compound & symmetry & system & method & remark & result & measured \\
\hline
CoNi & R-3m & (10-10) surface, 4.2 Å film & PBEsol & - & surface energy σ 2.76 J m-2 & - \\
CuGaSSe & Cc & I substituting for S, under +0.75% of biaxial strain in the (001) plane ({001} on the underlying tetragonal axes), 1 in 8 & PET-OMat-S (machine-learned potential) & - & substitution energy 1.42 eV & - \\
ordered Sc₀.₈In₀.₂N & R3̄m, No. 166 & - & MACE-MPA-0 (machine-learned potential) & - & C44 110.0 GPa; Poisson's ratio (Hill) 0.218 & - \\
ZnSiCl6 & - & sheet & r2SCAN & - & ionization energy 7.89 eV & - \\
ordered In₀.₄Ga₀.₂Al₀.₄Sb & Cm, No. 8 & cadmium replacing indium (Cd_In), 1 of 6 replaced & r2SCAN & - & theoretical largest gap near E_F 0.598 eV; theoretical highest occupied to lowest unoccupied eigenvalue gap 0.000 eV & - \\
cubic AlP & - & - & GFN1-xTB (tight binding) & - & longitudinal sound velocity v_l (polycrystalline) 7.227 km/s; shear sound speed (polycrystalline) 4.045 km/s; Debye characteristic temperature from elastic data 482.1 K & Debye temperature 687 K (300 K) \\
Cu1 O1(101) & P4₂/mmc, No. 131 & 7.7 Å thin film & PW91 & - & density of states within about 0.2 eV of the Fermi energy 0.719 states/eV per atom & - \\
Ir2 Pd3(001) & Immm, No. 71 & 20.3 Å thin film & PBEsol & - & density of states within about 0.2 eV of the Fermi energy 1.451 states/eV per atom & - \\
2H-GaS & - & - & PBE+D3 & - & theoretical smallest direct gap 1.575 eV & smallest direct gap 3.05 eV \\
Ga1 Se1 & P6₃/mmc, No. 194 & - & PBE & - & a-axis length 3.836 angstrom; unit cell dimension c 6.767 angstrom; mass density 5.726 g/cm3; average distance from each atom to its closest neighbor 2.787 angstrom; minimum interatomic distance 2.787 angstrom & Ga1 Se1 (hexagonal, layered): density 5.03 g/cm³ \\
Al1 Ge1 Sr1 & P6̄m2, No. 187 & - & SevenNet-l3i5 (machine-learned potential) & - & cell volume per atom 25.8 Å³ per atom & - \\
ordered SnPtS₂Te₁.₇₅Se₀.₂₅ & P3m1, No. 156 & - & LDA & doubtful: it includes the strain energy of another functional's geometry & formation energy referenced to the P3m1 phases of SnPtS₂Se₂ and SnPtS₂Te₂ 14.93 meV atom⁻¹ & - \\
N2 Si1 Zn1 & R3m, No. 160 & - & PBEsol & - & a-axis length 3.055 angstrom; unit cell dimension c 15.47 angstrom & - \\
Na3 P1 Se4 & P4̄2₁c, No. 114 & - & PBE & - & cell volume per atom 25.1 Å³ per atom & - \\
Ge1 Ni1 Pd1 Si1(100) & Pmn2₁, No. 31 & 6.8 Å thin film & PBE & - & average distance from each atom to its closest neighbor 2.344 angstrom; slab thickness between the outermost nuclei 5.150 angstrom; minimum interatomic distance 2.279 angstrom & - \\
D019 WIr3 & P63/mmc & Re substituting for W, 1 in 6 & PBEsol & - & substitution energy 0.95 eV & - \\
L10 CoPt & - & - & PBEsol & - & net spin moment 1.13 μ_B/atom & net moment 1.2 μB/atom \\
PdNiGaAs & Pmn21 & - & PET-MAD-S 1.6 (machine-learned potential) & - & cell volume per atom 14.8 Å³ per atom & - \\
La2 O1 S2 & P2₁/c, No. 14 & - & PBEsol & - & cell volume per atom 21.9 Å³ per atom & - \\
Cu2 Ni1(311) & Fm3̄m, No. 225 & 11.4 Å thin film & SevenNet-l3i5 (machine-learned potential) & - & surface energy σ 1.53 J m-2 & - \\
ZrTiTe3Se & - & sheet & SevenNet-0 (machine-learned potential) & - & formation enthalpy -0.92 eV/atom & - \\
Sc2 Se1 Te2 & - & neutral antisite selenium on the tellurium sublattice (Se_Te) (6-fold site) in a sheet, supercell of 35 atoms & PBEsol & doubtful & electron affinity χ 4.80 eV & - \\
ordered Zr₀.₅Ti₀.₅N & Pmmn, No. 59 & neutral nitrogen vacancy (V_N) (next to 4 Ti and 2 Zr), supercell of 32 atoms & PBEsol & - & average outward displacement of the defect's nearest neighbors 0.100 angstrom; greatest distance moved by any host atom 0.143 angstrom & - \\
1T-CrTe₂ & - & - & LDA & - & density of states within about 0.2 eV of the Fermi energy 0.534 states/eV per atom; ⟨v_F⟩ 4.881 10⁵ m/s; spin polarization ratio near the Fermi energy 53.05 %; max. atomic spin moment m_s 2.450 Bohr magnetons & - \\